DFT results

At the r2SCAN level, InN (No. 216) shows an atomic volume of 16 Å³ per atom. Experiment gives InN (P63mc) a volume of 15.39 Å³/atom (diffraction). At the TM level, YTiNbIr2 (I-4m2) shows an atomic volume of 20 Å³ per atom. According to PBEsol, BaCaSnBiO$_{6}$ (No. 216) has an atomic volume of 15 Å³ per atom. At the PBEsol level, Cd$_{2}$Hg$_{4}$S$_{3}$Se$_{3}$ (No. 8) shows an atomic volume of 27 Å³ per atom. According to PBEsol, Ru2As3P (Pm) (-1.2% biaxial strain in the (001) plane) has an atomic volume of 16 Å³ per atom. According to MACE-MPA-0 (machine-learned potential), Sc2FeGa4Ge2 (I4/mmm) has an atomic volume of 17 Å³ per atom. According to PBEsol, Co2WSi3 (P-4m2) (+0.8% biaxial strain in the (001) plane) has an atomic volume of 13 Å³ per atom. According to PET-OMAD-S (machine-learned potential), CsKMgPb (No. 38) has an atomic volume of 43 Å³ per atom. At the PBEsol level, HfPd$_{6}$Sn (No. 123) shows an atomic volume of 16 Å³ per atom. According to PET-OMat-S (machine-learned potential), Sc$_{8}$Mn$_{3}$SnN$_{2}$ (No. 38) has an atomic volume of 19 Å³ per atom. At the MS0 level, FeRh2In (P4/mmm) (spins parallel) shows an atomic volume of 15 Å³ per atom. According to r2SCAN+D3(BJ), C$_{18}$H$_{10}$Cl$_{2}$N$_{2}$O$_{4}$ (No. 14) (external pressure of 2 GPa) has an atomic volume of 9 Å³ per atom. In the lab, C18H10Cl2N2O4 (P21/c) at ambient pressure shows a volume of 10.73 Å³/atom (305 K, diffraction). According to PBEsol, Ca$_{5}$Ga$_{2}$As$_{4}$ (No. 64) has an atomic volume of 28 Å³ per atom. At the PBEsol level, ordered YAs$_{0.5}$Sb$_{0.5}$ (No. 187) shows an atomic volume of 27 Å³ per atom. According to MS2, Cd6S2SeTe3 (Cm) (-1% biaxial strain in the (001) plane) has an atomic volume of 30 Å³ per atom. At the HSE06 level, CaRh$_{3}$Sn$_{2}$ (No. 191) shows an atomic volume of 20 Å³ per atom. According to PBEsol, H$_{6}$InGaN$_{2}$F$_{6}$ (No. 8) ((001)-plane biaxial strain: -2%) has an atomic volume of 10 Å³ per atom. At the PET-OMat-S (machine-learned potential) level, Cs$_{2}$Cu$_{2}$ZrTe$_{4}$ (No. 21) ((001)-plane biaxial strain: -0.75%) shows an atomic volume of 34 Å³ per atom. According to HSE06, TiSi2-type RuAl$_{2}$ has an atomic volume of 14 Å³ per atom. According to WC, B2 IrAl (uniaxial strain ε = +1.5% along [001]) has an atomic volume of 13 Å³ per atom. At the PET-OMat-S (machine-learned potential) level, Pd$_{8}$Zn$_{2}$P (No. 12) shows an atomic volume of 15 Å³ per atom. At the PET-OMat-S+D3(BJ) (machine-learned potential) level, AsNS$_{2}$F$_{6}$ (No. 12) (external pressure of 8 GPa) shows an atomic volume of 13 Å³ per atom. According to PET-OMat-S (machine-learned potential), Cr3Ir4 (I4/mmm) has an atomic volume of 13 Å³ per atom. At the PBEsol level, VFe3PtNi (Pmm2) (at 2.5 GPa) (remark: doubtful) shows an atomic volume of 12 Å³ per atom. At the PET-MAD-S 1.6+D3(BJ) (machine-learned potential) level, Li$_{2}$MgCl$_{4}$ (No. 65) shows an atomic volume of 19 Å³ per atom. According to PBEsol, fcc Rh (uniaxial strain ε = -1% along [110]) has an atomic volume of 13 Å³ per atom. In experiments on unstrained Rh (Fm-3m), the volume is 13.75 Å³/atom (diffraction). At the r2SCAN level, CrRh3 (Pm-3m) (-2% biaxial strain in the (001) plane) (remark: doubtful) shows an atomic volume of 13 Å³ per atom. At the r2SCAN level, ZrTiIr4Cu2 (P4/mmm) (+1% biaxial strain in the (100) plane) shows an atomic volume of 15 Å³ per atom. At the rev-vdW-DF2 level, Bi8SeS5Te6 (Pm) shows an atomic volume of 30 Å³ per atom. At the OFR2 level, NbPt$_{8}$ (No. 139) shows an atomic volume of 15 Å³ per atom. At the PBEsol level, Ni$_{6}$InGaN (No. 129) shows an atomic volume of 11 Å³ per atom. According to PET-OMat-S (machine-learned potential), RuTa3 (P21/m) has an atomic volume of 17 Å³ per atom.